Computed values

HSE06@PBE run on orthorhombic ClNaO4 [Cmcm], (001) surface, 14.2 Å slab finished: ionization energy = 8.97 eV
vdW-DF-C09 run on ordered Ge0.5Si0.5O2 [P2/c], (001) surface, 4.7 Å slab finished: ionization energy = 7.80 eV
vdW-DF-cx run on Sb2Se3 [Pnma], sheet, 1 layer finished: ionization energy = 5.23 eV [lab value: Sb2Se3 (orthorhombic, Pbnm setting, Pnma): ionisation energy = 5.13 eV ((100) face, XPS valence band edge and secondary electron cut-off)]
r2SCAN run on vacancy-ordered double perovskite cesium tellurium chloride, (111) surface, 6.2 Å slab finished: ionization energy = 6.30 eV
HSE06 run on B1 calcium sulfide, (001) surface, 11.3 Å slab finished: ionization energy = 5.46 eV
PBE+D3 run on Bi2Te3 [R-3m], sheet, 1 layer finished: ionization energy = 5.35 eV [lab value: Bi2Te3 (R-3m): ionisation energy = 5.3 eV (photoemission threshold)]
PBE run on InKTe2 [I4/mcm], (101) surface, 5.7 Å slab finished: ionization energy = 4.51 eV
r2SCAN run on CdO, (10-10) film, about 12 Å thick finished: ionization energy = 5.67 eV
PBEsol run on Ga3PAsSb [P3m1], (11-20) surface, 6.1 Å film finished: ionization energy = 5.00 eV
LAK run on Sb2SeTe2, V(Te)^{0} in a sheet, 35-atom supercell (remark: doubtful) finished: ionization energy = 4.51 eV
rev-vdW-DF2 run on α-germanium selenide, nanosheet, 1 monolayer finished: ionization energy = 4.68 eV [lab value: GeSe (orthorhombic (GeS-type, Pnma)): ionisation energy = 5.47 eV (photoemission)]
PBE run on Cl2Hg3O2 [P21/c], (001) surface, 9.6 Å slab (remark: doubtful: the cells may differ in a second way, such as a distortion that only some of them made, so their differences needn't come from the stated change) finished: ionization energy = 6.96 eV